{"compound": "trigonal TlSbTeO6", "space_group": "P312", "system": "(0001) in-plane biaxial strain of -1%", "method": "rev-vdW-DF2", "calculated smallest direct gap [eV]": 2.201}
{"compound": "orthorhombic SnS", "space_group": "Pnma", "experiment": "smallest direct gap = 1.39 eV (alpha-SnS, orthorhombic Pnma, single crystal, 27 K, spectroscopic ellipsometry)", "method": "HSE06", "calculated smallest direct gap [eV]": 1.161}
{"compound": "rhombohedral Cd2Hg2ZnS5", "space_group": "R3m", "method": "HISS", "calculated smallest direct gap [eV]": 1.598}
{"compound": "tetragonal CaGeTe2", "space_group": "P4/mmm", "method": "ωB97X", "calculated smallest direct gap [eV]": 4.539}
{"compound": "Y2Sc2AlN5", "space_group": "R3m", "method": "CAM-B3LYP+SOC", "calculated smallest direct gap [eV]": 4.987, "G_VRH [GPa]": 122.0, "isotropic Young's modulus in the Voigt–Reuss–Hill (VRH) scheme [GPa]": 305.4, "stiffness matrix element C11 [GPa]": 376.9, "stiffness matrix element C12 [GPa]": 140.9, "stiffness matrix element C13 [GPa]": 90.39}
{"compound": "monoclinic ordered HfS1.5Se0.5", "space_group": "Pm", "method": "rVV10", "calculated smallest direct gap [eV]": 0.967}
{"compound": "orthorhombic Ga2AlSb2As", "space_group": "Imm2", "method": "DD-RSH-CAM", "calculated smallest direct gap [eV]": 1.232}
{"compound": "monoclinic Ge2C3", "space_group": "C2/m", "method": "GW (G0W0 from r2SCAN)", "calculated smallest direct gap [eV]": 1.405}